Calculated properties

[hybrid DFT (HSE06)] K2AuSb (#63): calculated E_g = 1.47 eV
[hybrid DFT (HSE06)] PaTaO5 (#15): calculated E_g = 4.42 eV
[HSE06 with spin-orbit coupling] orthorhombic inverse perovskite Ca3GeO (#62): calculated E_g = 0.63 eV; vs experiment: Ca3GeO (Imma): band gap = 0.8 eV (powder, diffuse reflectance)
[r2SCAN+rVV10] GdMgNi3B (#191): calculated E_g = 0.00 eV
[HSE06+D3] PbSb2Te4 (#166): calculated E_g = 0.41 eV
[hybrid DFT (HSE06)] Cu2GeS3 (#44): calculated E_g = 0.75 eV; vs experiment: Cu2GeS3 (Cc): band gap = 1.65 eV (powder, 295 K, quantum-efficiency edge)
[r2SCANh] Al15BC8S8 (C2): calculated E_g = 2.58 eV
[G0W0 with spin-orbit coupling] Ag2Zn2TeO6 (#12): calculated E_g = 2.52 eV